DFT results

YZr$_2$N$_3$ (P$\bar{3}$m1) was studied in DFT (r2SCAN), where its (ρλ)_max (worst transport axis) equals 14.9 ×10⁻¹⁶ Ω m².
Within DFT (r2SCAN), Cs (Fm$\bar{3}$m) is found to have a volume per atom of 124.5 Å^3/atom. As measured, Cs (Im-3m) has a volume of 111.66 Å³/atom (78 K, diffraction).
Within DFT (r2SCAN), Sc$_4$SnN$_2$S (P$\bar{6}$m2) is found to have a modulus of elasticity in shear of 92.0 GPa, a modulus of elasticity of 223 GPa, a Poisson ratio of 0.21, a density of 4.75 g/cm3, a K of 130 GPa and a universal anisotropy index A^U of 0.01.
AgFeCr$_2$O$_8$ (P$\bar{3}$m1) was studied in r²SCAN+U, where its m*$_{DOS}$ (electrons) equals 2.4 m_e, its 300 K effective density of conduction-band states N$_C$ equals 9.3e+19 cm^-3, its ΔE to next CB (same spin) equals 0.00 eV, its energy of the opposite-spin conduction band minimum above the CBM equals 0.73 eV, its effective mass of a hole (m*$_h$) equals 13 m_e and its valence band DOS mass equals 24 m_e.
Sc5Ga2Te2 (Cmce) was studied in DFT (r2SCAN), where its net spin moment with SOC equals 2.98 μB per formula unit.
SrCu$_2$OSe (Cmcm) was studied in hybrid DFT (HSE06), where its theoretical minimum vertical gap between the valence and conduction bands equals 0.60 eV, its theoretical E$_g$^SOC equals 0.58 eV and its theoretical direct gap E$_g$,dir with spin-orbit coupling included equals 0.58 eV.
Within hybrid DFT (HSE06), BaCu$_2$CoSe$_4$ (Ama2) is found to have a theoretical energy gap for one spin direction of 2.55 eV.
BiAlSCl$_4$ (I$\bar{4}$) was studied in r²SCAN+rVV10, where its m$_e$* equals 3.10 m_e.